DFT results

compound	space group	case	measured	theory	result
cadmium tin oxide (CdSn3O4)	Amm2, orthorhombic	-	-	PBE+D3(BJ)	lattice parameter along the a axis 3.964 Å; lattice parameter b 7.501 Å; c 9.252 Å; ρ 6.428 g/cm3; average nearest-neighbour interatomic distance 2.192 Å; mean interlayer spacing ⟨d⟩ 4.626 Å
intermetallic PtHg4	Im-3m, cubic	Mg_Hg, 5% Mg-doped	-	r2SCAN meta-GGA	lattice parameter along the a axis 6.294 Å; average of the 2 shortest interatomic distances from the doping site 2.643 Å; relative change in volume per atom -0.561 %
Si2CGe	P3m1, trigonal	As_Ge, 1/9 substitution	-	GGA-PBE	lattice parameter along the a axis 3.468 Å; c 5.943 Å; average of the 4 shortest interatomic distances from the doping site 2.346 Å; relative change in volume per atom 0.211 %
cubic BaTiO3	-	-	a = 4.018 Å (cubic perovskite, above 120 C)	GGA-PBEsol	lattice parameter along the a axis 3.978 Å
SnGe2SSe2	P3m1, trigonal	P_S, 1/4 substitution	-	GGA-PBEsol	lattice parameter along the a axis 3.890 Å; c 10.13 Å; average of the 6 shortest interatomic distances from the doping site 2.721 Å; relative change in volume per atom -1.471 %
stishovite (SiO2)	P42/mnm, tetragonal	-	a = 4.178 Å (stishovite, 296 K, X-ray diffraction)	r2SCAN meta-GGA	lattice parameter along the a axis 4.183 Å; c 2.673 Å
Hf2ZrSe3Te3	Cm, monoclinic	-	-	PBE+D3(BJ)	lattice parameter along the a axis 14.43 Å; lattice parameter b 3.800 Å; c 9.229 Å; ρ 7.340 g/cm3; average nearest-neighbour interatomic distance 2.729 Å; angle β between the conventional lattice vectors a and c 107.2 degrees
ThCr2Si2-type BaRu2As2	I4/mmm, tetragonal	-	a = 4.152, c = 12.25 Å (ThCr2Si2-type tetragonal, 300 K, powder XRD)	r2SCAN meta-GGA	lattice parameter along the a axis 4.162 Å; c 12.40 Å
cobalt nickel silicide (CoNi3Si4)	R3, rhombohedral	Pt_Co, 1/4 substitution	-	GGA-PBE	lattice parameter along the a axis 6.405 Å; c 7.805 Å; average of the 7 shortest interatomic distances from the doping site 2.524 Å; relative change in volume per atom 2.400 %
intermetallic Li2AuGa	F-43m, cubic	-	a = 6.188 Å	GGA-PBEsol	lattice parameter along the a axis 6.172 Å
HfSiC2	P3m1, trigonal	Al_Si (site 1 of 2), 1/8 substitution	-	r2SCAN meta-GGA	lattice parameter along the a axis 3.338 Å; c 10.95 Å; average of the 4 shortest interatomic distances from the doping site 2.057 Å; relative change in volume per atom 0.886 %
Ti2SiGe	Pmmm	-	-	GGA-PBEsol	lattice parameter along the a axis 3.633 Å; lattice parameter b 3.764 Å; c 4.344 Å
Ta3Nb3As2P4	Cm, monoclinic	Hf_Ta (site 2 of 3), 16.7% Hf-doped	-	GGA-PBE	lattice parameter along the a axis 12.08 Å; lattice parameter b 3.380 Å; c 10.21 Å; average of the 6 shortest interatomic distances from the doping site 2.610 Å; relative change in volume per atom 1.033 %
KTaO3	Pm-3m	Ba substituting for K, 25% Ba	-	GGA-PBEsol	lattice parameter along the a axis 4.012 Å; average of the 12 shortest interatomic distances from the doping site 2.819 Å; relative change in volume per atom 1.877 %
tantalum tin selenide (TaSnSe4)	P-3m1, trigonal	As_Se (next to 3 Ta), 6.25% As-doped	-	PBE+D3(BJ)	lattice parameter along the a axis 3.649 Å; c 12.06 Å; average of the 3 shortest interatomic distances from the doping site 2.587 Å; relative change in volume per atom -0.567 %
GaSn	-	(100) film, about 11 Å thick	-	GGA-PBE	lattice parameter along the a axis 3.097 Å; lattice parameter b 5.549 Å; average nearest-neighbour interatomic distance 2.895 Å; vertical height h between the lowest and highest atoms 8.699 Å